Simulation summary

Formula; Space group; Case; Theory; Remark; Result; experimental value
L10 PtNi; -; -; DFT (PBEsol); -; "a-axis length 2.680 Å; length of lattice vector c 3.546 Å; theoretical density 16.54 g/cm³; avg. NN distance r_NN 2.595 Å; minimum distance between any two atoms 2.595 Å"; -
CdZn2S3; R3; N substituting for S (site 4 of 4), 1 in 12; DFT (PBE); -; "a-axis length 6.738 Å; length of lattice vector c 19.42 Å; mean distance between the dopant and its 4 nearest neighbours 2.042 Å; lattice volume change on a per-atom basis -3.973 %"; -
ordered Si0.375Ge0.625; P-43m; As_Si, 1/12 substitution; DFT (PBE); -; "a-axis length 5.673 Å; mean distance between the dopant and its 4 nearest neighbours 2.541 Å; lattice volume change on a per-atom basis 1.298 %"; -
ordered In0.5Ga0.5Se; -; Cd_In in a sheet, 1/9 substitution; DFT (PBEsol); -; "a-axis length 3.887 Å; vertical distance between the top and bottom atoms 5.109 Å; mean distance between the dopant and its 4 nearest neighbours 2.602 Å; ΔA_atom/A_atom 1.154 %"; -
GaAlNAs; Pmc21; -; DFT (PBE); -; "a-axis length 3.567 Å; cell length b 6.263 Å; length of lattice vector c 5.878 Å"; -
Ag8SnSe6; Pmn21; Zn substituting for Ag (site 3 of 5), 1 in 16; DFT (PBE); -; "a-axis length 7.976 Å; cell length b 7.940 Å; length of lattice vector c 11.29 Å; mean distance between the dopant and its 2 nearest neighbours 2.499 Å; lattice volume change on a per-atom basis -0.915 %"; -
ZrNbO4; P-4m2; -; DFT (PBE); -; "a-axis length 3.593 Å; length of lattice vector c 5.174 Å; theoretical density 6.168 g/cm³; avg. NN distance r_NN 2.060 Å; average distance between Nb and its 4 nearest neighbours 2.045 Å"; -
Sb2SSeTe; R3m; -; PBE+D3(BJ); -; "a-axis length 4.062 Å; length of lattice vector c 28.26 Å; theoretical density 5.947 g/cm³; avg. NN distance r_NN 2.824 Å; avg. interlayer spacing 9.420 Å"; -
ordered NiGe0.5Si0.5; P21; -; DFT (PBE); -; "a-axis length 4.659 Å; cell length b 4.559 Å; length of lattice vector c 4.690 Å; theoretical density 7.277 g/cm³; avg. NN distance r_NN 2.377 Å; conventional-cell β 91.90 degrees"; -
vanadium aluminum carbide MAX phase; -; Zn_Al, 25% Zn doping; DFT (r2SCAN); -; "a-axis length 2.892 Å; length of lattice vector c 13.08 Å; mean distance between the dopant and its 12 nearest neighbours 2.810 Å; lattice volume change on a per-atom basis 0.140 %"; -
Hf2ZrTa3N6; P3m1; Nb substituting for Ta (site 3 of 3), 8.33% Nb; DFT (r2SCAN); -; "a-axis length 3.042 Å; length of lattice vector c 16.66 Å; mean distance between the dopant and its 6 nearest neighbours 2.236 Å; lattice volume change on a per-atom basis 0.056 %"; -
cobalt aluminide; C2/m; -; DFT (PBEsol); -; "a-axis length 8.809 Å; cell length b 2.724 Å; length of lattice vector c 4.098 Å"; -
ordered In0.5Ga0.5As; Cm; -; DFT (PBEsol); -; "a-axis length 7.192 Å; cell length b 4.152 Å; length of lattice vector c 7.219 Å; theoretical density 5.461 g/cm³; avg. NN distance r_NN 2.498 Å; average distance between In and its 4 nearest neighbours 2.599 Å"; -
FeTeS; Pmn21; Bi_Te, 25% Bi doping; DFT (PBE); -; "a-axis length 3.610 Å; cell length b 4.968 Å; length of lattice vector c 5.893 Å; mean distance between the dopant and its 4 nearest neighbours 2.622 Å; lattice volume change on a per-atom basis 1.368 %"; -
Rb2KAlF6; Fm-3m; Hg substituting for K, 1 in 4; DFT (PBEsol); -; "a-axis length 8.674 Å; mean distance between the dopant and its 6 nearest neighbours 2.514 Å; lattice volume change on a per-atom basis 0.681 %"; -
ordered Ge0.6Si0.4; R3m; P_Ge (site 1 of 6), 16.7% P doping; DFT (PBE); doubtful: the k-mesh, or the interpolation on it, may be too coarse; "a-axis length 4.007 Å; length of lattice vector c 47.45 Å; mean distance between the dopant and its 4 nearest neighbours 2.387 Å; lattice volume change on a per-atom basis -1.463 %"; -
Sr2Ag5Zn5; P6mm; Pd_Ag (6-fold site), 6.67% Pd doping; DFT (PBE); -; "a-axis length 5.711 Å; length of lattice vector c 8.787 Å; mean distance between the dopant and its 6 nearest neighbours 2.761 Å; lattice volume change on a per-atom basis -0.675 %"; -
ordered Sn0.25Ge0.625Si0.125; P3m1; -; DFT (r2SCAN); -; "a-axis length 4.145 Å; length of lattice vector c 13.67 Å"; -
rocksalt hafnium mononitride; -; -; DFT (PBEsol); -; "a-axis length 4.501 Å; theoretical density 14.02 g/cm³; avg. NN distance r_NN 2.251 Å; average distance between Hf and its 6 nearest neighbours 2.251 Å"; a = 4.525 Å, density = 14 g/cm³ (theoretical density)
Ga5N2P2As; R3m; -; DFT (PBE); -; "a-axis length 3.669 Å; length of lattice vector c 45.42 Å"; -
MgSc2GeO6; P21/c; P_O (site 1 of 3), 1/24 substitution; DFT (r2SCAN); -; "a-axis length 5.080 Å; cell length b 5.329 Å; length of lattice vector c 9.282 Å; mean distance between the dopant and its 4 nearest neighbours 2.397 Å; lattice volume change on a per-atom basis 5.726 %"; -
La2NP; R-3m; biaxial ε_∥ = +1% in (0001) ∥ {111}_cubic; DFT (PBE); -; "a-axis length 4.025 Å; length of lattice vector c 19.77 Å"; -
alpha-cobalt; P63/mmc; -; DFT (PBEsol); -; "a-axis length 2.454 Å; length of lattice vector c 3.964 Å; theoretical density 9.469 g/cm³; avg. NN distance r_NN 2.436 Å; average distance between Co and its 12 nearest neighbours 2.445 Å"; a = 2.51 Å (hexagonal), density = 8.9 g/cm³ (α, hcp, 293 K)
BaMg2Zn2Si3; P-4m2; -; DFT (PBEsol); -; "a-axis length 4.453 Å; length of lattice vector c 8.159 Å"; -